Computed values

CoMnO2 in Pmn21, transition: Néel | r2SCAN+U fit to orders | θ_CW (fit to energies of magnetic configurations): -638 K
FeF₂ in C2/m, transition: Curie | r2SCAN+U fit to orders | θ_CW (fit to energies of magnetic configurations): -53 K | width of the magnon spectrum from mapping the energies of magnetic orders onto a spin model: 11 meV | spin-wave stiffness constant from a fit to the energies of magnetic configurations: 83 meV Å²; vs lab value: FeF2 (P42/mnm): highest magnon energy = 9.79 meV (by inelastic neutron scattering); FeF2 (rutile, P42/mnm): Curie-Weiss temperature = -117 K (Curie-Weiss fit above about 100 K)
BaMnBeAs₂ in P4/nmm, transition: Néel | r2SCAN+rVV10 fit to orders | θ_CW (fit to energies of magnetic configurations): -2495 K
LiCrMoCl7 in Pc, transition: Curie | r2SCAN fit to orders | θ_CW (fit to energies of magnetic configurations): -163 K | width of the magnon spectrum from mapping the energies of magnetic orders onto a spin model: 248 meV